With rVV10, we obtain for monoclinic C5Cl3MnO5Sn (P21/c) (biaxially strained by +2% in the (001) plane) a calculated lowest direct bandgap of 3.064 eV.
Calculations on rhombohedral PbB2SnO6 (R-3) with HSE yield a calculated lowest direct bandgap of 5.601 eV and a reciprocal of the direction-averaged inverse hole effective mass of 1.791 mₑ.
Calculations on trigonal Ca3Sc3Sn2TaO14 (P321) (P = 6 GPa) with HSE yield a calculated lowest direct bandgap of 4.805 eV and a reciprocal of the direction-averaged inverse hole effective mass of 1.611 mₑ.
With HSE, we obtain for trigonal lanthanum lutetium aluminum oxide (LaLuAl2O6) (P-3m1) (P = 10 GPa) a calculated lowest direct bandgap of 5.728 eV.
Calculations on trigonal BaPbTeO6 (P312) with HSE yield a calculated lowest direct bandgap of 3.499 eV.
With DD-r²SCANH, we obtain for C3F6 (P-1) (at 4 GPa) a calculated lowest direct bandgap of 9.547 eV.
Calculations on C8H8BrNO2 (P21) (at 1 GPa) with rev-vdW-DF2 yield a calculated lowest direct bandgap of 2.509 eV.
Calculations on orthorhombic PdSiS (Pca21) with BEEF-vdW yield a calculated lowest direct bandgap of 0.633 eV.
Calculations on orthorhombic barium metaniobate (BaNb2O6) (Pmma) (biaxially strained by -1.6% in the (010) plane) with TPSSh yield a calculated lowest direct bandgap of 3.343 eV. In experiments on unstrained BaNb2O6 (C2221), the band gap is 3.77 eV (powder, diffuse reflectance).
Calculations on monoclinic Sn2SeTe (Cm) (in the unit cell of Pb2SeTe) with B3LYP yield a calculated lowest direct bandgap of 1.611 eV and a median optical transition energy E_med of 3.329 eV.
Calculations on monoclinic Cd6S2Se3Te (Cm) (biaxially strained by -1.6% in the (001) plane) with GW (G0W0 from r²SCAN) yield a calculated lowest direct bandgap of 1.264 eV.
Calculations on monoclinic LiAs3O8 (C2/m) with r²SCAN yield a calculated lowest direct bandgap of 2.001 eV.
With HSE, we obtain for tausonite (STO) a calculated lowest direct bandgap of 3.723 eV. Experimentally, it has a smallest direct gap of 3.75 eV (perovskite, ellipsometry).
Calculations on Cs2NaCoC6N6 (Fm-3m) (+2.4% biaxial strain in the (001) plane) with GGA-PBEsol yield a calculated lowest direct bandgap of 4.414 eV.
Calculations on monoclinic lead mercury selenide (Pb5HgSe6) (C2/m) ((001) plane strained biaxially by +1.5%, remaining dimensions unchanged) with vdW-DF yield a calculated lowest direct bandgap of 1.078 eV.
Calculations on tetragonal strontium calcium copper oxide (SrCaCu4O4) (I-4m2) (+6.75% shear deformation between [100] and [001]) with HSE (remark: doubtful: the cells may differ in a second way, such as a distortion that only some of them made, so their differences needn't come from the stated change) yield a calculated lowest direct bandgap of 2.950 eV, a reciprocal of the direction-averaged inverse hole effective mass of 3.462 mₑ, a strain energy of 4.987 meV per atom and a shearing stress (τ) of 2.095 GPa.